DFT results

Calculations on Ba4SbTe2Br (I4/mmm) with r²SCAN+D3(BJ) (remark: doubtful) yield a mean electronic relative permittivity of 5.987 and a long-wavelength refractive index (mean over directions) of 2.447.
Calculations on MgZn3Se3Te (P3m1) (-0.5% biaxial strain in the (11-20) plane) with HSE yield a calculated band gap of 1.51 eV.
Calculations on Ag2In3Sn (Fmm2) with r²SCAN (remark: doubtful) yield an energy of mixing from AgIn2 and AgSn2 in the I4/mcm structure of -16.84 meV/atom.
Calculations on Sr2ScTaO6 (I4/m) with MACE-MPA-0 (machine-learned potential) (remark: without LO-TO splitting) yield a top optical phonon of 793 cm-1.
With r²SCAN, we obtain for La3Ni2 (Fmmm) a volume of 26.0 Å³/atom.
With GGA-PBEsol, we obtain for beta-Lu2Si2O7 (ε_biax = -1.5% in the (100) plane) (remark: without LO-TO splitting) a top optical phonon of 1074 cm-1.
With DFT-LDA, we obtain for CSe2 (Cmce) (at 1.5 GPa) a lowest optical phonon at the zone centre (negative if imaginary) of 48.27 cm⁻¹.
Calculations on Mg2LaAs2 (P-3m1) with OFR2 yield a calculated band gap of 0.00 eV.
Calculations on BaWAs3 (C2/m) with TPSS (remark: doubtful: it includes the strain energy of another functional's geometry) yield an energy of formation of -0.25 eV/atom.
With HSE12s, we obtain for BaMg2Au2 (I4/mmm) a bulk modulus of 44 GPa.
Calculations on B2 CoGa (Pm-3m) with HSE yield a volume of 11.5 Å³/atom. When CoGa (Pm-3m) is measured, the volume is 11.98 Å³/atom (diffraction).
Calculations on SrO (P42/mnm) with GW (G₀W₀@HSE06) yield a calculated band gap of 4.18 eV. When SrO (Fm-3m) is measured, the band gap is 5.7 eV.
Calculations on Sr2AuAs (R3m) with MACE-MPA-0 (machine-learned potential) yield a volume of 33.1 Å³/atom.
Calculations on CuCd2AlSe4 (I-42m) with GGA-PBEsol yield a volume of 24.5 Å³/atom.
Calculations on Al7P4Sb3 (R3) with BEEF-vdW yield a volume of 24.5 Å³/atom.
With HSE03+SOC, we obtain for LaCu2Ag3 (P6/mmm) a volume of 19.6 Å³/atom.
Calculations on 1T-PtTe2 with HSE yield a lowest optical phonon at the zone centre (negative if imaginary) of 116.8 cm⁻¹.
Calculations on Hg6S5Se (P31m) with GGA-PBEsol yield a bulk modulus of 58 GPa.
Calculations on Cs2CuAuBr6 (I4/mmm) (with the lattice vectors of Cs2CuAuI6) with HSE yield a calculated band gap of 1.84 eV.
With r²SCAN, we obtain for InGa3Sb3As (Cm) an energy of formation of -0.24 eV/atom.
Calculations on Ca2Rh3Cd (R-3m) with PET-OMat-S (machine-learned potential) yield a shear modulus (Hill average) of 38.70 GPa, a Young's modulus (Hill average) of 102.4 GPa, an elastic constant C11 of 156.3 GPa, an elastic constant C12 of 76.18 GPa, an elastic constant C13 of 60.98 GPa and an elastic constant C33 of 162.1 GPa.
With rev-vdW-DF2, we obtain for Ca2SCl2 (P-3m1) a mean electron mass of 0.67 m_e.
Calculations on Ti2Pt2SnSi (P-4m2) with vdW-DF-C09 yield a hole mass (harmonic mean over directions) of 0.750 m_e.
Calculations on PbHg5S2Te4 (P3m1) with N12 yield a volume of 33.6 Å³/atom.
With DFT-LDA, we obtain for Cd2Zn4S2TeSe3 (C2) a calculated band gap of 0.70 eV.
Calculations on SnGeSi (C2/m) with r²SCAN yield a volume of 25.5 Å³/atom.
With TM, we obtain for NiCu2Al (P4/mmm) (remark: doubtful: it includes the strain energy of another functional's geometry) an energy of formation of -0.28 eV/atom.
Calculations on YScIn2N4 (C2/m) (+2.4% (001) biaxial strain, out-of-plane dimension fixed) with GGA-PBEsol yield a lowest optical phonon at the zone centre (negative if imaginary) of 87.84 cm⁻¹, a mean electronic relative permittivity of 9.440 and a long-wavelength refractive index (mean over directions) of 3.072.
With r²SCAN+rVV10, we obtain for HfFe5 (F-43m) a density of states within about 0.2 eV of the Fermi level of 0.367 states/eV per atom, a spin polarisation near the Fermi level of -28.47 % and a largest spin moment on one atom of 3.033 μB.
With GGA-PBEsol, we obtain for In3Al2P4Sb (R3m) (+4.5% biaxial strain in the (0001) plane, other dimensions held) a density of states within about 0.2 eV of the Fermi level of 0.036 states/eV per atom, an energy relative to the unstrained cell of 43.16 meV/atom and a mean in-plane stress, positive in tension of 5.639 GPa.
With GGA-PBEsol, we obtain for In2Al3As3P2 (Imm2) (pressurized to 4 GPa) a lowest optical phonon at the zone centre (negative if imaginary) of 47.33 cm⁻¹.
With rVV10, we obtain for HfSn3SSe7 (P3m1) (ε_biax = +2.4% in the (0001) plane) a volume of 26.9 Å³/atom.